Calculated properties

With a learned potential, harmonic, on a structure that the potential relaxed and DFT didn't, we obtain for Ca$_2$CoO$_2$Br$_2$ (space group I4/mmm) a lowest Γ-point optical phonon frequency from a machine-learned potential (negative if imaginary) of 80 cm^-1, an ω$_{max}$(Γ) (MLIP, no LO-TO splitting) of 624 cm^-1, a MLIP-predicted frequency of the softest cell-doubling mode (negative for an unstable mode) of -26 cm^-1, a wavenumber of the largest imaginary mode from a machine-learned force field (written as negative, 0 if absent) of -26 cm^-1 and an upper limit of the phonon spectrum predicted by an ML potential of 712 cm^-1. With r2SCAN, we obtain for CaOsO$_3$ (space group Pnma) (remark: the magnetic order is undecided) a maximum local magnetic moment of 0.94 μ_B, a μ_0M_s of 0.00 T, a magnitude of the spin polarization at the Fermi level of 0.0 % and an energy by which FM order is favored over the best competing order of -3 meV per magnetic atom. Calculations on Cs$_2$CuRhI$_6$ (space group Fm$\bar{3}$m) with HSE06 yield a theoretical band-gap energy of 0.42 eV. With PBE+U, we obtain for LiMgVF7 (space group C2221) a density of 3.05 g cm⁻³. Calculations on MoSiO5 (space group P4/nmm) with r2SCAN yield a ΔH$_f$ of -2.37 eV/atom. Calculations on NaGaH$_8$ (space group I$\bar{4}$) with r2SCAN yield a density of 1.13 g cm⁻³, a formation energy ΔE$_{cp}$ relative to the most competing phases of 31 meV/atom and an atomization energy per atom of 2.33 eV/atom. Calculations on Mn$_3$O$_2$F$_2$ (space group I4$_1$md) with r²SCAN+U yield an atomic volume of 13.1 Å3/atom. With DD-RSH-CAM with spin-orbit coupling, we obtain for Na2PoI6 (space group P-31m) a theoretical DD-RSH-CAM minimum direct gap minus fundamental gap of 0.20 eV. Calculations on CsMnO$_2$ (space group Pnma) with HSE06 yield a maximum local magnetic moment of 3.36 μ_B and a μ_0M_s of 0.61 T. With r²SCAN+rVV10, we obtain for CoRh$_2$Se$_4$ (space group C2/m) a magnetic moment of 0.00 Bohr magnetons per atom. Calculations on LuRu3BeB (space group P-6m2) with r2SCAN yield a theoretical band-gap energy of 0.00 eV. Calculations on V$_2$Re$_3$Mn (space group P$\bar{3}$m1) with r2SCAN yield a magnetic moment of 0.00 Bohr magnetons per atom. With r²SCAN+rVV10, we obtain for GeI$_3$Cl (space group R3m) a density of 3.87 g cm⁻³, a formation energy ΔE$_{cp}$ relative to the most competing phases of 47 meV/atom and an atomization energy per atom of 2.41 eV/atom. As measured, RbSb (P212121) has a band gap of 0.88 eV. Calculations on RbSb (space group Cmmm) with r²SCAN+rVV10 yield a theoretical band-gap energy of 0.00 eV. With r2SCAN, we obtain for WRu$_8$Pt (space group Amm2) a density of 14.22 g cm⁻³, a formation energy ΔE$_{cp}$ relative to the most competing phases of 21 meV/atom, an atomization energy per atom of 6.44 eV/atom and a Fermi-level density of states of 0.75 per eV per atom. With r2SCAN, we obtain for Pt$_5$TlAs (space group P4/mmm) a theoretical band-gap energy of 0.00 eV. Calculations on La$_3$CrN$_5$ (space group I4/mcm) with r2SCAN yield a theoretical minimum direct energy gap of 0.75 eV. Calculations on alpha-LiAlSi$_2$O$_6$ with HSE06 yield a theoretical minimum direct energy gap of 7.65 eV. In experiments on CoCl2·2H2O (C2/m), the volume is 12.24 Å³/atom (298 K, diffraction). Calculations on CoCl$_2$·2H$_2$O (space group C2/m) with r2SCAN yield an atomic volume of 12.2 Å3/atom. Calculations on MgMoO4·H2O (space group P-1) with r2SCAN yield a density of 3.17 g cm⁻³, a formation energy ΔE$_{cp}$ relative to the most competing phases of -11 meV/atom and an atomization energy per atom of 4.93 eV/atom. Calculations on LiEuBrCl$_2$ (space group Pnma) with r2SCAN yield a density of 4.28 g cm⁻³, a formation energy ΔE$_{cp}$ relative to the most competing phases of 32 meV/atom and an atomization energy per atom of 3.87 eV/atom. With r2SCAN, we obtain for GeP$_2$ (germanium diphosphide) (space group C2/m) an atomic volume of 22.7 Å3/atom. Calculations on Cs$_3$InH$_6$ (space group R$\bar{3}$m) with r2SCAN yield an atomic volume of 22.9 Å3/atom. With r2SCAN, we obtain for Ti5Sn2S12 (space group C2/m) an atomic volume of 23.1 Å3/atom. With r²SCAN+U, we obtain for NiAlF$_6$ (space group P2$_1$/c) a density of 3.89 g cm⁻³ and a formation energy ΔE$_{cp}$ relative to the most competing phases of 20 meV/atom. With r²SCAN+U, we obtain for double perovskite La$_2$NiTiO$_6$ a magnetic moment of 0.00 Bohr magnetons per atom. With PBEsol, we obtain for half-Heusler MgNiSb a ΔH$_f$ of -0.42 eV/atom. With r2SCAN, we obtain for NaCa$_2$CmSe$_4$ (space group I4/mmm) a density of 5.28 g cm⁻³, a formation energy ΔE$_{cp}$ relative to the most competing phases of 12 meV/atom and an atomization energy per atom of 4.49 eV/atom. With r²SCAN+U+rVV10, we obtain for Mo$_2$Cl$_7$ (space group Cmm2) a ΔH$_f$ of -1.09 eV/atom. When EuTiO3 (perovskite type, Pm-3m) is measured, the density is 6.952 g/cm³ (X-ray cell volume). Calculations on antiferrodistortive europium titanium oxide with HSE06 yield a theoretical minimum direct energy gap of 0.58 eV and a density of 6.99 g cm⁻³. Calculations on NaBeP (space group P$\bar{6}$m2) with HSEsol yield a theoretical minimum direct energy gap of 2.27 eV, a density of 2.04 g cm⁻³ and a formation energy ΔE$_{cp}$ relative to the most competing phases of 22 meV/atom. Calculations on Cu$_5$Ni$_2$O$_8$ (space group Immm) with r2SCAN yield a ΔH$_f$ of -0.77 eV/atom.